Calculated properties

At the optB88-vdW level, carbon (C) [Fmmm] shows a lowest optical phonon at the zone centre (negative if imaginary) of 845.2 cm⁻¹.
At the PBEsol level, 15R-silicon carbide ((0001) biaxial strain, ε = +0.75%) shows a hole mass (harmonic mean over directions) of 0.612 m_e. Experiment gives unstrained SiC (4H, P63mc) a hole mass of 1 m_e (density-of-states).
At the PBEsol level, ordered W0.5Mo0.5O3 [P4/n] shows a volume of 13.4 Å³/atom.
According to LDA, ordered In0.5Ga0.5P0.5As0.5 [P-4m2] ((001) biaxial strain, ε = -0.75%) has an electron effective mass of 0.03 m_e.
At the PBEsol level, Sc3GaAlN5 [I4mm] (+0.75% biaxial strain in the (001) plane) (remark: doubtful: the gap is so narrow that the bands may be inverted) shows an electron effective mass of 0.22 m_e.
According to r2SCAN, calcite-type iron carbonate (antiferromagnetic order between adjacent (0001) planes) has a density of states within about 0.4 eV of the Fermi level of 0.556 states/eV per atom and a largest spin moment on one atom of 3.439 μB. Measurements on FeCO3 (calcite type, R-3c) find an ordered moment of 5 μB (for Fe, neutron diffraction).
According to LDA, Zr2WMoS8 [P3m1] (+0.75% uniaxial strain along [1-100]) (remark: doubtful) has a density of states within about 0.4 eV of the Fermi level of 0.159 states/eV per atom.
According to PBE, cubic lutetium dihydride has a volume of 10.5 Å³/atom. Measurements on it find a volume of 10.62 Å³/atom (diffraction).
At the r2SCAN level, LaTi2AlO6 [Pmn21] shows a volume of 11.3 Å³/atom.
According to PBE, CoNiCu [P3m1] (remark: doubtful: it includes the strain energy of another functional's geometry) has a formation energy of 0.08 eV/atom.
At the HSE06 level, ordered Ba0.5Sr0.5F2 [P4/mmm] shows a computed smallest direct gap of 8.594 eV.
According to r2SCAN, NbWO4 [Cmmm] has a density of states within about 0.2 eV of the Fermi level of 0.499 states/eV per atom.
According to r2SCAN, Si3C [P3m1] ((0001) in-plane biaxial strain of +2.4%, no out-of-plane cell relaxation) has a density of states within about 0.4 eV of the Fermi level of 0.127 states/eV per atom and a mean in-plane stress, positive in tension of 5.832 GPa.
According to PBEsol, KLaTi2O6 [Amm2] ((001) biaxial strain, ε = -2%) has a lattice constant a of 7.645 Å, a lattice constant b of 5.385 Å, a lattice constant c of 5.576 Å, a density of 5.349 g/cm³, a mean distance to the nearest neighbour of 2.052 Å and a shortest distance from O to its first shell of neighbours of 1.867 Å.
At the r2SCAN level, NaVNbO4 [C2] shows a largest spin moment on one atom of 2.520 μB.
At the PBEsol level, PbGe2Se3 [Immm] shows a formation energy of -0.30 eV/atom.
At the optB88-vdW level, B1 indium phosphide shows an elastic constant C44 of 27.16 GPa.
According to GLLB-SC, ordered Zr0.5Ti0.5O2 [P21/m] (pressurized to 6 GPa) (remark: doubtful: the cell's symmetry or starting geometry may have kept it from a lower structure) has a hole mass (harmonic mean over directions) of 2.377 m_e.
At the PBE level, Pb3SnTe4 [P4/mmm] ((001) biaxial strain, ε = +2.4%) shows an electron effective mass of 0.14 m_e.
According to PBEsol, BaReO3 [P63mc] has a volume of 15.3 Å³/atom.
At the PBE level, ordered Ga0.5Al1.5O3 [R-3] ((0001) biaxial strain, ε = +1%) shows a volume of 9.7 Å³/atom.
According to MACE-MPA-0 (machine-learned potential), MoCu [P4/mmm] has a shear modulus (Hill average) of 56.79 GPa, a Young's modulus (Hill average) of 157.5 GPa, a Poisson's ratio (Hill average) of 0.387, a longitudinal speed of sound in a polycrystal of 5.683 km/s, a transverse speed of sound in a polycrystal of 2.441 km/s and an elastic Debye temperature of 341.6 K.
According to PBEsol, ordered AlP0.6As0.4 [Cm] has a mean distance from the Al site to its 4 nearest neighbours of 2.405 Å.
At the HSE03 level, BaTiTe2H2 [Pmm2] ((100) biaxial strain, ε = +2.25%) shows a computed band gap of 0.35 eV.
At the MACE-MPA-0 (machine-learned potential) level, HfWCSn [R3m] shows an elastic constant C44 of 56.53 GPa, a Poisson's ratio (Hill average) of 0.317, a longitudinal speed of sound in a polycrystal of 4.293 km/s, a transverse speed of sound in a polycrystal of 2.224 km/s and an elastic Debye temperature of 294.2 K.
According to PET-MAD-S 1.6 (machine-learned potential), BaPb3 [R-3m] (+2% uniaxial deformation along [0001]) has an energy relative to the unstrained cell of 1.880 meV/atom and a uniaxial stress, positive in tension of 0.878 GPa.
At the r2SCAN+D4 level, rock-salt AgF [Fm-3m] (remark: doubtful) shows a density of states within about 0.2 eV of the Fermi level of 0.089 states/eV per atom.
At the PET-OMat-S (machine-learned potential) level, a 2D sheet of MoSTe (both in-plane lattice constants changed by -1%) shows a lowest optical phonon at the zone centre (negative if imaginary) of 157.4 cm⁻¹.
At the HSE06 level, a 2D sheet of SnGeRhVTe6 (both in-plane lattice constants changed by +2.4%) (remark: doubtful) shows an ionization potential of 5.50 eV.
At the PBEsol level, MgZnO2 [Pmc21] (+0.8% uniaxial strain along [100]) shows an energy relative to the unstrained cell of 0.263 meV/atom and a uniaxial stress, positive in tension of 0.953 GPa.
According to r2SCAN, selenium (Se) [C2/m] has a mean Fermi velocity of 6.058 10⁵ m/s.
According to rSCAN, AlBNP [P-6m2] has a density of states within about 0.2 eV of the Fermi level of 0.466 states/eV per atom and a mean Fermi velocity of 3.862 10⁵ m/s.